When MoO3 (orthorhombic alpha-MoO3, Pnma) is measured, the smallest direct gap is 3.2 eV (nanostructure, diffuse reflectance spectroscopy). Calculations on β′-molybdic anhydride with PBE0 yield a calculated minimum vertical band gap of 3.238 eV.

Calculations on a two-dimensional crystal of tungsten(IV) telluride with GGA-PBE yield an average in-plane Young's modulus of the sheet of 87.26 N/m.

Calculations on TiNbAlC (P$\bar{3}$m1, No. 164) ((0001) in-plane biaxial strain of -0.75%) with PET-MAD-S 1.6 (machine-learned potential) yield a volume of 14 Å^3/atom.

Calculations on AgMn$_{3}$NbO$_{6}$ (R$\bar{3}$c, No. 167) with r2SCAN meta-GGA yield a largest on-site spin moment of 4.500 μ_B.

Calculations on SnGe (F-43m) with GGA-PBEsol (remark: without LO-TO splitting) yield an ω$_{max}$(Γ) of 227 1/cm.

Calculations on HfWTi$_{2}$C$_{4}$ (C2/m, No. 12) with SevenNet-0 (machine-learned potential) (remark: without LO-TO splitting) yield an ω$_{max}$(Γ) of 662 1/cm.

Calculations on TaSi$_{4}$C$_{5}$ (P3m1, No. 156) ((0001) in-plane biaxial strain of -1.5%) with r2SCAN meta-GGA yield an electronic DOS in a window of about ±0.2 eV centered on the Fermi energy of 0.273 states/eV per atom, a strain energy of 9.025 meV/atom and a ⟨σ$_{∥}$⟩ (tension positive) of -8.621 GPa.

With LDA+U, we obtain for H2CoO2 (P-3m1) (-1.5% biaxial strain in the (0001) plane, other dimensions held) a magnetization M of 0.6 Bohr magnetons per atom.

Calculations on PbSbO$_{3}$ (Pm$\bar{3}$m, No. 221) with WC yield an electronic DOS in a window of about ±0.2 eV centered on the Fermi energy of 0.149 states/eV per atom.

With r2SCAN meta-GGA, we obtain for Tl$_{8}$C$_{4}$Te$_{2}$SeS (R3m, No. 160) (+2% biaxial strain parallel to (11$\bar{2}$0), zero out-of-plane strain) (remark: doubtful) a strain energy of 5.889 meV/atom.

With PET-OMAD-S (machine-learned potential), we obtain for ordered Mg$_{0.5}$Cd$_{0.5}$F$_{2}$ (Cmmm, No. 65) ((010) in-plane biaxial strain of -3%) (remark: without LO-TO splitting) an ω$_{max}$(Γ) of 569 1/cm.

Calculations on rhodochrosite (manganous carbonate) (R$\bar{3}$c, No. 167) (+4.5% shear, axes [0001] and [11$\bar{2}$0]) with DFT-LDA (remark: not the ground state) yield a magnetization M of 1.0 Bohr magnetons per atom.